{"formula": "palladium (Pd)", "sg": "#225", "case": "(111) face, 11.2 Å film", "xc": "PBEsol", "work function Φ [eV]": 5.4, "experiment": "work function = 5.68 eV (single crystal, (111) face, photoelectron threshold yield in ultrahigh vacuum)"}
{"formula": "MoSi6W2", "sg": "#21", "case": "(001) face, 6.6 Å film", "xc": "PBEsol", "work function Φ [eV]": 4.4}
{"formula": "B2FeNi", "sg": "#11", "case": "(010) face, 10.6 Å film", "xc": "r²SCAN", "work function Φ [eV]": 5.3}
{"formula": "LiRh2As", "sg": "Fm-3m", "case": "(110) surface, 4.1 Å film", "xc": "LDA", "work function Φ [eV]": 4.4}